1. ordered Sn₀.₃₇₅Si₀.₁₂₅Ge₀.₅ (No. 8), +3% [001] uniaxial strain, lateral dimensions fixed: hybrid DFT (HSE06) calculated band gap 0.00 eV
2. ordered PbSe₀.₂₅S₀.₅Te₀.₂₅ (No. 47): DD-r2SCANH calculated band gap 0.56 eV
3. CsIO₆Pb (No. 149): revPBE0 calculated band gap 3.83 eV
4. F₃PS (No. 31), 1 GPa: rVV10 calculated band gap 3.99 eV
5. C₇Si (No. 160): hybrid DFT (HSE06) calculated band gap 1.97 eV
6. CaCdI₆Sr (No. 149): HSE06+D3 calculated band gap 3.55 eV
7. Be6S5O (P31m), +1.6% biaxial strain in the (0001) plane: DD-r2SCANH calculated band gap 5.28 eV
8. CsKO₄Os (No. 82), lattice parameters set to CsRbOsO₄ values: r2SCAN+D3(BJ)-ATM calculated band gap 1.58 eV
9. CoGaHgNi (No. 47): PBEsol+DMFT calculated band gap 0.00 eV
10. Pb₄S₅Sn (No. 12): PBE0-1/3+SOC (remark: doubtful: differences from other cells or methods may come from unequal k-meshes, smearings or other settings) calculated band gap 1.05 eV [experiment: Pb0.8Sn0.2S (alloy, Pnma): band gap = 1.22 eV (295 K, diffuse reflectance)]
11. CInNSi (No. 156): hybrid DFT (HSE06) calculated band gap 2.72 eV
12. CsRb2ReO4 (I-4), +1.6% biaxial strain in the (001) plane: DFT-PBEsol calculated band gap 1.96 eV
13. Bi₂GeSnTe₅ (No. 160): rVV10 calculated band gap 0.29 eV
14. ordered CsAuTe₂.₅Se₀.₅ (No. 5): DD-RSH-CAM+SOC calculated band gap 1.36 eV
15. ordered K₀.₅Na₀.₅LiSe (No. 99): r2SCAN0 calculated band gap 4.22 eV
16. LuNb₂O₈Sc (No. 8), lattice parameters set to LuAlNb₂O₈ values: hybrid DFT (HSE06) calculated band gap 4.97 eV
17. LiYTe2 (P4/mmm): hybrid DFT (HSE06) calculated band gap 0.45 eV
18. In₂O₃ (No. 12), lattice parameters set to Sc₂O₃ values: GW (G0W0 from PBEsol) calculated band gap 2.39 eV [experiment: In2O3 (Ia-3): optical gap = 3.75 eV (direct, undoped)]
19. FeB-type SiTi, shear strain of +1.12% between the [100] and [010] directions: hybrid DFT (HSE06) calculated band gap 0.00 eV [experiment: unstrained SiTi (Pnma): band gap = 0 eV (metallic, no gap)]
20. tetradymite-type Bi₂SeTe₂ (No. 166): DFT (LDA) calculated band gap 0.15 eV [experiment: band gap = 0.3 eV (n-type)]
21. SrSn4Se5 (Immm): HISS calculated band gap 0.57 eV
22. LiAlTe2 (P-3m1): LDA (VWN) calculated band gap 0.50 eV
23. CsTaO3 (Pm-3m): PBEsol+SOC calculated band gap 1.51 eV
24. PdRuSi₂ (No. 225): hybrid DFT (HSE06) calculated band gap 0.00 eV